| formula | symmetry | system | measured | functional | remark | result |
|---|---|---|---|---|---|---|
| SrTiO3 | P4mm | +0.8% biaxial strain in the (001) plane | - | PBEsol | - | strain normal to the (001) plane -0.680 % |
| ordered HgTe0.75Se0.25 | P-43m, No. 215 | - | - | PBE | - | formation energy -0.2 eV/atom |
| Al2SeS | P-6m2 | on the lattice of Ga2SeS | - | PBE+D3 | - | shear modulus (Hill average) 20.90 GPa; Young's modulus (Hill average) 52.38 GPa; elastic constant C11 95.13 GPa; elastic constant C12 23.81 GPa; elastic constant C13 13.53 GPa |
| NaNbO3 | R3m | - | NaNbO3 (Pbcm): smallest direct gap 4.45 eV (295 K, spectroscopic ellipsometry) | GW (G₀W₀@PBE) | - | computed smallest direct gap 4.899 eV |
| Pb2ZrSnO6 | Amm2, No. 38 | -0.75% biaxial strain parallel to (100) | - | PBE | - | hole mass (harmonic mean over directions) 0.585 m_e |
| WMo2Si6 | C222 | - | - | PBEsol | - | longest distance from Si to its first shell of neighbours 2.671 Å |
| TaNbP2 | P-6 | - | - | PET-MAD-S 1.6 (machine-learned potential) | without LO-TO splitting | highest zone-center phonon frequency 418 cm-1 |
| Na4SeSO8 | F222, No. 22 | -3.6% [100] uniaxial strain | - | optB86b-vdW | - | computed band gap 4.1 eV |
| HfW2Mo3N6 | P-3m1, No. 164 | - | - | PBEsol | - | density of states within about 0.4 eV of the Fermi level 0.392 states/eV per atom |
| HfSiC2 | P3m1, No. 156 | P3m1 atomic arrangement with 12% mixed pairs | - | PBE | doubtful: it includes the strain energy of another functional's geometry | formation energy -0.1 eV/atom |
| TiF2Cl2 | Cmmm, No. 65 | - | - | r2SCAN | doubtful | hole mass (harmonic mean over directions) 1.515 m_e |
| Pd3Nb2Se8 | Pbam | -2% biaxial strain in the (001) plane | - | r2SCAN | - | lattice constant a 10.79 Å; lattice constant b 15.08 Å; lattice constant c 3.611 Å; density 6.426 g/cm³; mean distance to the nearest neighbour 2.476 Å; shortest distance from Se to its first shell of neighbours 2.429 Å |
| Fe2Co2PdPtMnNi | R3m, No. 160 | under an applied pressure of 6 GPa | - | optB86b-vdW | - | density of states at the Fermi level 1.235 states/eV per atom; spin polarisation near the Fermi level -59.98 %; largest spin moment on one atom 3.288 μB |
| Hf2ZrTaO8 | Amm2, No. 38 | - | - | PBEsol | - | density 9.676 g/cm³; mean distance to the nearest neighbour 2.055 Å; lattice constant a 3.565 Å; lattice constant b 7.136 Å; lattice constant c 10.21 Å; mean distance from the Ta site to its 4 nearest neighbours 2.026 Å |
| HfSi3C4 | P3m1, No. 156 | - | - | SevenNet-0 (machine-learned potential) | - | lowest optical phonon at the zone centre (negative if imaginary) 80.95 cm⁻¹ |
| CuZn | Pm-3m | on the lattice of AuZn | - | LDA | - | density of states within about 0.2 eV of the Fermi level 0.280 states/eV per atom; mean Fermi velocity 13.21 10⁵ m/s |